Computed values

We ran DFT-r2SCAN on HgNa2Cs2Sb2 in R-3m, rhombohedral and found that its volume is 45 Å³/atom.
We ran rVV10 on PbZr2AsTe2 in P-4m2, tetragonal and found that its volume is 25 Å³/atom.
We ran PET-MAD-S 1.6 (machine-learned potential) on GaNb10Ge in C2/m, monoclinic and found that its volume is 18 Å³/atom.
We ran DFT-r2SCAN on TaCo2Ru in P4/mmm and found that its volume is 13 Å³/atom.
When Mg4SrGe3 in P4/mmm, tetragonal is calculated with vdW-DF-C09, the volume is 23 Å³/atom.
We ran CHGNet 0.3.0 (machine-learned potential) on rubidium hexafluoroplatinate(IV) in Fm-3m, cubic and found that its volume is 19 Å³/atom.
We ran DFT-HSE06 on NiY2Si in Amm2, orthorhombic and found that its volume is 21 Å³/atom.
When Sc2CoPd in P4/mmm is calculated with rMS-RPBEl, the volume is 17 Å³/atom.
We ran SCAN+rVV10 on zircon-type ScVO4 in I41/amd and found that its volume is 12 Å³/atom. Experimentally, it has a volume of 11.79 Å³/atom (296 K, diffraction).
We ran PET-OMat-S (machine-learned potential) on GaMo6Ti in Amm2, orthorhombic and found that its volume is 16 Å³/atom.
When Ti3Mn2Ru in P4/mmm is calculated with DFT-r2SCAN (remark: doubtful), the volume is 14 Å³/atom.
We ran vdW-DF2 on In3AuTi4 in P4/mmm, tetragonal and found that its volume is 20 Å³/atom.
When ordered Zn0.25Cd0.75ZrBi in I4mm, tetragonal is calculated with DFT-r2SCAN, the volume is 25 Å³/atom.
When hcp elemental cadmium is calculated with PET-OMat-S (machine-learned potential) (remark: doubtful: it relaxed to a cell whose proportions differ from the given one's by over 8%), the volume is 23 Å³/atom. As measured, it has a volume of 21.59 Å³/atom (diffraction).
When Cu8PtNi in P4/m, tetragonal (biaxial ε∥ = +1.6%, (001) plane) is calculated with EAM (force field), the volume is 12 Å³/atom.
We ran DFT (LDA) on In4Pd3Ni in Im-3m, cubic and found that its volume is 16 Å³/atom.
When PbGe9 in R3m, rhombohedral is calculated with DFT-r2SCAN, the volume is 25 Å³/atom.
We ran HSE06+D3(BJ) on V2Se in P4/nmm, tetragonal and found that its volume is 14 Å³/atom.
We ran DFT-r2SCAN on ordered LiCaBr0.5Cl2.5 in P1, triclinic and found that its volume is 24 Å³/atom.
When Mg4Ca2Eu3Ba3 in I4/mmm, tetragonal is calculated with DFT-PBEsol (remark: not the ground state), the volume is 38 Å³/atom.
When VNbTa4N6 in P-6, hexagonal is calculated with r2SCAN+SOC, the volume is 11 Å³/atom.
When YGe3 in Cmcm, orthorhombic (under uniaxial strain of +2% in the [010] direction) is calculated with DFT-PBEsol, the volume is 20 Å³/atom.
When BaMgB2O5 in C2 (-1% biaxial strain in the (100) plane) is calculated with r2SCAN+D3(BJ), the volume is 13 Å³/atom.
When ordered CaTiSn0.5Si0.5O5 in C2, monoclinic (biaxial ε∥ = +1.5%, (010) plane) is calculated with rigid-ion Morse (force field), the volume is 13 Å³/atom.
When LiO8 in Cm, monoclinic (at 6 GPa) is calculated with rev-vdW-DF2, the volume is 9 Å³/atom.
We ran DFT-r2SCAN on B3N2P in I-4m2 (+1.5% biaxial strain in the (110) plane) and found that its volume is 8 Å³/atom.
We ran HISS on AlBa3O5 in I4/mcm, tetragonal and found that its volume is 17 Å³/atom.
We ran DFT-r2SCAN on monoclinic disilver carbonate and found that its volume is 13 Å³/atom. Experiment gives it a volume of 12.57 Å³/atom (diffraction).
When AgPdTi2 in P4/mmm, tetragonal is calculated with DFT-r2SCAN, the volume is 16 Å³/atom.
When GaZn2Ti in P4/mmm, tetragonal is calculated with HSE12s+SOC, the volume is 15 Å³/atom.
When stannic sulfide in R-3m, rhombohedral (under uniaxial strain of +4.5% in the [1-100] direction) is calculated with optB88-vdW, the volume is 24 Å³/atom.
When CsCl2 in I4/mmm (-1% uniaxial strain along [100]) is calculated with optB88-vdW, the volume is 37 Å³/atom.